DFT results

Mg2Pd4AlSb (P4/mmm)
functional: r²SCAN
bulk modulus B: 124 GPa

Te (Immm)
functional: PBE
ΔE$_f$: 0.1 eV atom⁻¹
expt.: Te (amorphous): formation enthalpy = 2.7 kcal/mol, or 0.117 eV/atom (298 K)

O3-NaScO2 (R-3m)
functional: PBE
volume: 12 Å^3/atom
expt.: volume = 11.77 Å³/atom (diffraction)

rubidium dihydrogen phosphate (RbH$_2$PO$_4$) (#14)
functional: r²SCAN
ΔE$_f$: -1.5 eV atom⁻¹
expt.: RbH2PO4 (I-42d): formation enthalpy = -1562.9 kJ/mol, or -2.0248 eV/atom (298 K)

tetragonal barium titanate (#99)
functional: r²SCAN+rVV10
ΔE$_f$: -3.5 eV atom⁻¹
expt.: formation enthalpy = -1659.8 kJ/mol (298 K)

FeCoIr2 (P4/mmm)
functional: r²SCAN+rVV10
volume: 13 Å^3/atom

Mg2(BH4)F3 (R-3), orbitals: B F H Mg
functional: r²SCAN+rVV10
theoretical isolated monolayer bandgap: 4.93 eV

LiCa2MnH6 (#225)
functional: PBE
crystal density: 2.69 g/cm3
cohesive energy (E$_{coh}$): 2.76 eV atom⁻¹

MnRuO$_4$ (#65)
functional: r²SCAN
maximum local moment m$_{max}$: 2.54 μB
saturation magnetisation μ_0M_s: 0.20 T
modulus of the electron spin polarization P(E$_F$): 79 %

β-magnesium hydride (#205)
functional: r²SCAN
crystal density: 1.59 g/cm3
energy relative to competing phases: 37 meV atom⁻¹
cohesive energy (E$_{coh}$): 2.36 eV atom⁻¹
expt.: MgH2 (P42/mnm): density = 1.4 g/cm³, cohesive energy = 2.27 eV per atom

TiV$_2$Al (#131)
functional: PBE
crystal density: 4.95 g/cm3
cohesive energy (E$_{coh}$): 4.99 eV atom⁻¹
D(E$_F$): 1.62 per eV per atom

Fe$_2$(SO$_4$)$_2$(OH)·H$_2$O (#1)
functional: r²SCAN+U
ΔE$_f$: -1.5 eV atom⁻¹

MgCoSi (#62)
functional: a learned potential, on a structure that the potential relaxed and DFT didn't
volume after relaxation with a machine-learning interatomic potential instead of DFT: 13.90 Å^3/atom
MLIP formation energy (MLIP-relaxed structure, no DFT relaxation): -0.361 eV atom⁻¹
MLP-predicted formation energy with respect to competing phases for a structure relaxed by the MLP only, without DFT: 11 meV atom⁻¹

In$_2$GaAl$_2$P$_5$ (#119)
functional: r²SCAN+rVV10
total magnetic moment per atom: 0.0 μB per atom

scheelite-type barium molybdate
functional: G0W0@r²SCAN
theoretical minimum direct gap minus fundamental gap from G0W0, excluding exciton binding: 0.00 eV

CsAu$_3$P$_2$H$_2$ (#164)
functional: HSE06
theoretical smallest direct band-gap energy E$_g$,dir: 2.68 eV